trigonal CMo₂N₂Nb in P3m1 was studied in PET-OMAD-S (machine-learned potential), where its compression modulus equals 317 GPa.
When WO3 (P21/c) is measured, the volume is 13.24 Å³/atom (diffraction). ReO3-type tungstic oxide was studied in LAK, where its cell volume per atom equals 13.9 Å³ per atom.
Within revPBE, rhombohedral Al₂NP in R3m is found to have a frequency of the lowest Γ-point optical mode (negative values denote imaginary frequencies) of 151.7 1/cm.
monoclinic GaS₂Se₂V in Pm (+3.6% shear strain between [001] and [010]) was studied in PBE+D3(BJ), where its mean nearest-neighbor separation equals 2.372 Å, its minimum distance from Ga to its nearest neighbors equals 2.375 Å and its longest Ga bond length in the first coordination shell equals 2.597 Å.